Computed values

formula & space group & case & functional & result & experiment \\
\hline
ordered Si$_{2.5}$Sn$_{1.5}$C & #8 & uniaxially strained by +2% along [010] & PBEsol & volume 19 Å³ per atom & - \\
Cu3SbSe4 & Fmm2 & - & PET-OMat-S (machine-learned potential) & volume 23 Å³ per atom & Cu3SbSe4 (I-42m): volume = 22.59 Å³/atom (diffraction) \\
Co$_{2}$YZr & #123 & - & HSE06 & formation energy -0.4 eV per atom & - \\
In7Zn5 & Pmm2 & - & PBEsol & formation energy 0.1 eV per atom & - \\